Formula	Space group	System	Method	Remark	Result	lab value
Sc₄GaAlN₆	#38	-	GGA-PBEsol	-	formation energy per atom -1.54 eV/atom	-
Rb₂Na₂HgAs₂	#166	-	r²SCAN	-	volume 35.7 Å³ per atom	-
NaO2F2	C2/m	-	r²SCAN	-	softest optical mode frequency at q = 0 (negative if unstable) 54.66 cm⁻¹	-
Li₆S₂Se	#139	under biaxial strain of +1.5% in the (001) plane	r²SCAN	-	E(ε) − E(0) 2.039 meV/atom; mean in-plane normal stress in the tension-positive convention 1.319 GPa	-
2H-CuAlO2	P63/mmc	-	GGA-PBEsol	-	highest phonon frequency at q = 0 for the cell used in the calculation 834.4 cm⁻¹	-
Mg2CdZnTe4	P-4m2	-	GGA-PBEsol	-	formation energy per atom -0.59 eV/atom	-
half-Heusler ZrPtSn	-	-	r²SCAN	without LO-TO splitting	highest-frequency Γ mode without LO–TO splitting 191 cm⁻¹	-
RuIr₂Cu	#123	-	HSEsol	-	softest optical mode frequency at q = 0 (negative if unstable) 120.5 cm⁻¹	-
NaCuInGaTe₄	#82	-	PET-OMAD-S (machine-learned potential)	-	Voigt–Reuss–Hill shear modulus 8.00 GPa; Hill Young's modulus EH 22.36 GPa; C11 47.25 GPa; C12 33.00 GPa; C13 31.60 GPa; C33 40.56 GPa	-
YPdZnGe2	I-4m2	-	vdW-DF3-opt2	doubtful: it includes the strain energy of another functional's geometry	formation energy per atom -0.66 eV/atom	-
PbSi2Ge3	Imm2	-	HSE	-	formation energy per atom 0.14 eV/atom	-
LaTiPd₂Zn	#119	-	HSE	-	softest optical mode frequency at q = 0 (negative if unstable) 74.61 cm⁻¹	-
La4SnP	P4/mmm	-	HSE12+SOC	-	D(E) averaged from about 0.2 eV below to about 0.2 eV above EF 0.537 states/eV per atom	-
ilmenite-type MgGeO₃	#148	-	r²SCAN	-	volume 9.7 Å³ per atom	volume = 9.67 Å³/atom (diffraction)
SbO₂F	#9	-	LDA	-	softest optical mode frequency at q = 0 (negative if unstable) 145.4 cm⁻¹	-
PtCu₂Al	#216	-	GGA-PBEsol	without LO-TO splitting	highest-frequency Γ mode without LO–TO splitting 288 cm⁻¹	-
MgSnTe₂	#166	at 2 GPa	HISS	-	computed electronic band gap 0.00 eV	-
hexagonal LiO	#194	+2% equibiaxial strain in (112̄0), other strain components zero	HISS	-	computed minimum direct band gap 5.490 eV	unstrained LiO (P63/mmc): optical gap = 3.0 eV (powder, 295 K, UV/Vis diffuse reflectance)
Sc2InGaN4	C2/m	-	r²SCAN	-	a 10.33 Å; cell parameter along the b axis 3.187 Å; lattice constant c 5.538 Å; mass density 6.118 g/cm^3; average nearest-neighbour interatomic distance 2.200 Å; angle β between the conventional lattice vectors a and c 100.2 deg	-
CoNi₂	#139	under biaxial strain of +1% in the (001) plane	PBEsol+DMFT	-	largest local d moment surviving at long times in the paramagnet 1.146 μ_B; maximum instantaneous local moment of a d shell 1.711 μ_B; m*/m_band 2.555	-
ZrCo₃Al₂	#123	-	GGA-PBEsol	-	formation energy per atom -0.47 eV/atom	-
body-centered cubic Mo	-	under biaxial strain of -0.8% in the (111) plane	r²SCAN	-	basal-plane ρe-ph at 300 K 5.205 uOhm cm; phonon-limited resistivity along the c axis at 300 K 5.212 uOhm cm; electron-phonon coupling strength λ 0.416; 300 K electron mean free path 13.50 nm	unstrained Mo (Im-3m): resistivity = 5 μΩ cm, resistivity = 5 μΩ cm (bulk), electron–phonon coupling constant = 0.41 (by McMillan's formula, inverted McMillan formula from Tc and the Debye temperature)
Cd₃MgS₂Se₂	#160	-	r²SCAN+D3(BJ)-ATM	-	formation energy per atom -0.98 eV/atom	-
GeSi₆C	#156	under biaxial strain of +0.5% in the (0001) plane	GGA-PBEsol	-	softest optical mode frequency at q = 0 (negative if unstable) 62.13 cm⁻¹	-